DFT results

Compound; Symmetry; Method; Theoretical Eg [eV]; measured
Hg2(HF)(OH)2F2; P2_1; HSE06; 3.02; -
full-Heusler Fe2NbGa; Fm-3m; r2SCAN+rVV10; 0.00; -
KCuCO3; C2/m; r2SCAN; 2.07; -
Ga2SiS2; P-3m1; HSE06; 1.75; -
SnGeTe2; P21/c; HSE06; 0.55; -
SnSeS; R3m; vdW-DF-cx; 0.42; SnSeS (alloy, P-3m1): band gap = 1.59 eV (nanostructure, diffuse reflectance)
Cr3Si5B; Pmmm; r2SCAN; 0.00; -
Cs2Cu2TiGeO6; P2/c; an optimally tuned hybrid with spin-orbit coupling; 3.54; -